According to r2SCAN+U, K2Co(SeO3)2 (space group R-3m) has a magnetization M of 0.00 μB/atom. At the PBEsol level, BaV2P2 (space group I4/mmm) shows a ρ$_{calc}$ of 5.27 g/cc and a density of states at the Fermi level of 0.63 per eV per atom. According to r2SCAN, Sc3Mg2NiSi3 (space group Amm2) has a ρ$_{calc}$ of 3.48 g/cc, a decomposition energy (negative if stable) of 55 meV per atom, a cohesive energy of 4.44 eV atom⁻¹ and a density of states at the Fermi level of 0.63 per eV per atom. According to r2SCAN+U, Rb4Mn3F11 (space group P4mm) has a formation energy per atom of -2.98 eV atom⁻¹. At the r2SCAN level, Ni2CrO5 (space group I41/amd) shows a highest magnetic moment on any atom of 1.45 μB, a magnetization of 0.00 T, a Fermi-level spin polarization magnitude of 0.0 % and an energetic preference for ferromagnetism over the lowest-lying alternative ordering of -88 meV per magnetic atom. At the r2SCAN level, the uranium chromium silicide U$_{4}$CrSi$_{3}$ (space group I4/mcm) (spin polarization neglected) shows a ρ$_{calc}$ of 12.53 g/cc, a cohesive energy of 5.15 eV atom⁻¹ and a density of states at the Fermi level of 1.881 per eV per atom. According to PBE, the zirconium tantalum sulfide ZrTa$_{2}$S$_{6}$ (space group P$\bar{3}$1m) has a volume of 23.1 Å³/atom. At the r2SCAN level, LaAg2BS4 (space group I-42m) shows a volume of 19.4 Å³/atom. At the r2SCAN+U level, Ba$_{3}$MnSbF$_{5}$ (space group P4/nmm) shows a magnetization M of 0.00 μB/atom. According to r2SCAN, the potassium nickel sulfide KNi$_{2}$S$_{3}$ (space group R$\bar{3}$m) has a formation energy per atom of -0.75 eV atom⁻¹. According to r2SCAN, L10 NiPt has a magnetization M of 0.65 μB/atom. When NiPt (disordered, Fm-3m) is measured, the saturation moment per atom is 0.25 μB (disordered, vibrating sample magnetometer). According to PBE, lithium thioindate (space group R32) has a volume of 29.2 Å³/atom. As measured, LiInS2 (Pna21) has a volume of 22.43 Å³/atom (diffraction).